| formula | symmetry | method | remark | highest Γ-point phonon frequency [cm⁻¹] | measured |
|---|---|---|---|---|---|
| Sn2SeI2 | P-3m1 | r2SCAN+rVV10 | without LO-TO splitting | 150 | - |
| Na2HfF6 | P21/c | r²SCAN | without LO-TO splitting | 575 | - |
| zinc-blende BP | F-43m | HSE06 | without LO-TO splitting | 843 | highest zone-centre phonon 794 cm⁻¹ (zinc blende, 300 K, Raman scattering) |
| monoclinic Na2Be3Al2F14 | P21, no. 4 | r2SCAN+rVV10 | without LO-TO splitting | 949 | - |
| orthorhombic Ga2SiO5 | Cmc21, no. 36 | r²SCAN | without LO-TO splitting | 1076 | - |
| wolframite-type ScNbO4 | P2/c, no. 13 | r²SCAN | without LO-TO splitting | 821 | - |
| KBeNbO4 | Pna21 | r²SCAN | without LO-TO splitting | 964 | - |
| matlockite-type SrClF | P4/nmm | r²SCAN | without LO-TO splitting | 314 | - |